When Zn4SiGe3O12 (space group P-1) is calculated with MACE-MPA-0 (machine-learned potential), the cell volume per atom is 9.4 Å³/atom. When CaKAs (space group P4/nmm, tetragonal) is calculated with PBEsol, the cell volume per atom is 32.5 Å³/atom. We ran PBEsol on Ga2IrSr2 (space group C2/m, monoclinic) and found that its cell volume per atom is 24.8 Å³/atom. When magnesium tin nitride (space group I-42d, tetragonal) is calculated with HSE06, the cell volume per atom is 13.8 Å³/atom. We ran MEAM (force field) on CuPt3 (space group P4/mmm, tetragonal) and found that its cell volume per atom is 14.3 Å³/atom. When V6Mo (space group R-3) is calculated with r2SCAN+SOC, the cell volume per atom is 13.6 Å³/atom. When NbFeP (space group Pnma) is calculated with PBEsol, the cell volume per atom is 12.4 Å³/atom. We ran PET-MAD-S 1.6 (machine-learned potential) on Ba6Zn6Ge3Sn2Si (space group P-62m, hexagonal) and found that its cell volume per atom is 28.7 Å³/atom. When CuZr4C2N (space group R-3m, rhombohedral) is calculated with MACE-MPA-0 (machine-learned potential), the cell volume per atom is 14.3 Å³/atom. We ran r2SCAN+D3(BJ) on Pd2Se3 (space group Cmcm) and found that its cell volume per atom is 22.6 Å³/atom. We ran r²SCAN on L12 AuAg3 (space group Pm-3m) and found that its cell volume per atom is 17.3 Å³/atom. When Rh2ScSi2 (space group I4/mmm, tetragonal) is calculated with PET-OMAD-S (machine-learned potential), the cell volume per atom is 15.1 Å³/atom. We ran PBEsol on AuNi4La2Sb3 (space group P-4m2, tetragonal) and found that its cell volume per atom is 19.2 Å³/atom. We ran optB88-vdW on Sc6Te3S2 (space group C2, monoclinic) and found that its cell volume per atom is 23.6 Å³/atom. We ran PBEsol on Ga2In3Tl3C6 (space group Pm, monoclinic) and found that its cell volume per atom is 16.8 Å³/atom. When MgSr2Ba (space group P4mm, tetragonal) is calculated with PET-OMat-S (machine-learned potential), the cell volume per atom is 48.6 Å³/atom. We ran SevenNet-l3i5 (machine-learned potential) on CuNiZrSi2 (space group I-4m2, tetragonal) and found that its cell volume per atom is 14.2 Å³/atom. Measurements on Fe (Im-3m) find a volume of 11.76 Å³/atom (298 K, diffraction). We ran PBEsol on Fe (space group Fm-3m) and found that its cell volume per atom is 9.8 Å³/atom. We ran PET-MAD-S 1.6+D3(BJ) (machine-learned potential) on FrLuS2 (space group R-3m) and found that its cell volume per atom is 28.2 Å³/atom. We ran PET-MAD-S 1.6 (machine-learned potential) on radium telluride (space group Fm-3m, cubic) and found that its cell volume per atom is 48.1 Å³/atom. When Al4Ru6SiGe (space group C2/m, monoclinic) is calculated with PET-MAD-S 1.6 (machine-learned potential), the cell volume per atom is 13.1 Å³/atom. We ran HSE06 on PtRaBr6 (space group R-3m, rhombohedral) and found that its cell volume per atom is 34.1 Å³/atom. Experimentally, Sb2SeTe2 (R-3m) has a volume of 30.32 Å³/atom (302 K, diffraction). We ran PET-OMAD-S+D3(BJ) (machine-learned potential) on Sb2SeTe2 (space group C2/m, monoclinic) and found that its cell volume per atom is 28.0 Å³/atom. Experiment gives UHg2 (P6/mmm) a volume of 23.00 Å³/atom (diffraction). We ran SevenNet-l3i5 (machine-learned potential) on UHg2 (space group P6/mmm) and found that its cell volume per atom is 23.5 Å³/atom. When InRbSbH (space group R3m, rhombohedral) is calculated with PBEsol, the cell volume per atom is 29.5 Å³/atom. We ran PBEsol on Ni7Pd4Fe (space group P2/m, monoclinic) and found that its cell volume per atom is 12.0 Å³/atom. We ran SevenNet-0 (machine-learned potential) on Ta2Cu3O8 (space group P-1, triclinic) (remark: not the ground state) and found that its cell volume per atom is 12.2 Å³/atom. We ran r²SCAN on BaZn2Al (space group R3m) and found that its cell volume per atom is 25.2 Å³/atom. When W4ZnMg3N8 (space group C2/m, monoclinic) is calculated with PET-OMAD-S (machine-learned potential), the cell volume per atom is 9.7 Å³/atom. We ran PBEsol on AlPtCoTi (space group I-4m2, tetragonal) and found that its cell volume per atom is 13.4 Å³/atom. We ran LAK on SrMgO2 (space group P3121) and found that its cell volume per atom is 15.5 Å³/atom. When CrTa2 (space group I4/mmm, tetragonal) is calculated with r2SCAN+rVV10, the cell volume per atom is 15.7 Å³/atom.